First-principles data

Within r²SCAN+D3(BJ), Sb3 Se4 (R-3m) (uniaxial [11-20] strain of -3.6%) is found to have a volume of 27.5 Å3/atom. Within HSE06, ordered Sc$_{0.25}$Al$_{0.75}$N (R3m) is found to have a volume of 11.4 Å3/atom. Rb2Si2Se5 (C2/c) (-3.6% biaxial strain in the (001) plane) was studied in r2SCAN, where its volume equals 31.4 Å3/atom. Within r²SCAN+D3(BJ), PdNb2S6 (C2/m) is found to have a volume of 19.3 Å3/atom. Cu6 O8 Zn1 (Fm-3m) (uniaxial [111] strain of -0.5%) was studied in r2SCAN, where its volume equals 12.2 Å3/atom. Cd6 Mg1 S7 (R3m) was studied in r2SCAN, where its volume equals 25.0 Å3/atom. Mo5 Nb2 (I4/mmm) was studied in r2SCAN, where its volume equals 16.2 Å3/atom. Within r²SCAN+rVV10, Hf3Zr3CoSb2 (P-62m) is found to have a volume of 20.6 Å3/atom. Mo2 Ni2 W1 (I4mm) (uniaxial [001] strain of -0.8%) was studied in EAM (force field) (remark: doubtful: it relaxed to a cell whose proportions differ from the given one's by over 8%), where its volume equals 14.2 Å3/atom. Within PBEsol, Ag3 Pt6 Rh1 (P3m1) is found to have a volume of 15.3 Å3/atom. Within MACE-MPA-0 (machine-learned potential), C3 Si1 Ta3 V1 (R3m) is found to have a volume of 12.1 Å3/atom. Ag1 In1 S2 (R-3m) (at p = 8 GPa) was studied in HSE06, where its volume equals 18.4 Å3/atom. Measurements on Ag1 In1 S2 (R-3m) at ambient pressure find a volume of 19.76 Å³/atom (diffraction).